Calculated properties

MACE-MPA-0 (machine-learned potential) run on Ba2Sc2O5 in C2/m finished: cell volume per atom = 17 A^3/atom
PET-OMAD-S (machine-learned potential) run on CSi in #58 finished: cell volume per atom = 11 A^3/atom; vs experiment: CSi (51-layer polytype, R3m): volume 10.34 Å³/atom (diffraction)
PBEsol run on FePd3 in I4/mmm finished: cell volume per atom = 14 A^3/atom
HSE06 run on BiF2Pb2SbZn2 in #99 finished: calculated energy gap = 0.0 eV
r2SCAN+D3(BJ) run on FTi in #166, +2% (0001) biaxial strain, out-of-plane dimension fixed (remark: without LO-TO splitting) finished: highest-frequency Γ mode without LO–TO splitting = 523 cm^-1
HSE06 run on BaF6KLa in #143 finished: calculated min. direct gap = 9.058 eV, modulus of rigidity (Hill average) = 28.24 GPa, E_Hill = 71.27 GPa, elastic stiffness constant C11 = 92.32 GPa, elastic stiffness constant C12 = 37.95 GPa, elastic stiffness constant C13 = 25.55 GPa
HSE06 run on K2SnGeTe4 in Fmm2 finished: lowest Γ-point phonon frequency excluding acoustic modes (imaginary reported as negative) = 19.98 cm^-1
WC run on Ga2Ru in #70, (001) biaxial strain, ε = +2.25% finished: ΔE vs. the undeformed cell = 12.21 meV per atom, average in-plane stress (σxx + σyy)/2 (tensile > 0) = 5.912 GPa
mBJ run on AlInO3 in #161, constrained to the BiAlO3 lattice finished: calculated min. direct gap = 3.665 eV
HSE06 run on AuPtRhZr in #47 finished: Debye temperature from elastic constants = 345.9 K
HSE12s+SOC run on BaCuSi in #194 finished: calculated energy gap = 0.0 eV
r2SCAN run on Cd2Hg2S5Zn in #8 finished: cell length a = 13.58 Å, unit-cell edge length b = 4.082 Å, cell length c = 10.05 Å, ρ_calc = 5.814 g/cc, ⟨dNN⟩ = 2.464 Å, lattice angle β of the conventional cell = 119.2 °
SevenNet-0 (machine-learned potential) run on CaB2O4 in Cccm finished: formation energy = -2.7 eV/atom; vs experiment: CaB2O4 (orthorhombic, Pbcn): formation enthalpy -2031 kJ/mol
r2SCAN+D3(BJ)-ATM run on H4La4S2SeTe in #12, (001) biaxial strain, ε = +2.4% finished: cell volume per atom = 20 A^3/atom
SevenNet-l3i5 (machine-learned potential) run on IrRhScSi2 in #119 (remark: without LO-TO splitting) finished: highest-frequency Γ mode without LO–TO splitting = 486 cm^-1
r2SCAN run on AuLiS in #63 (remark: doubtful: it relaxed to a cell whose proportions differ from the given one's by over 8%) finished: electron band mass = 0.40 m_0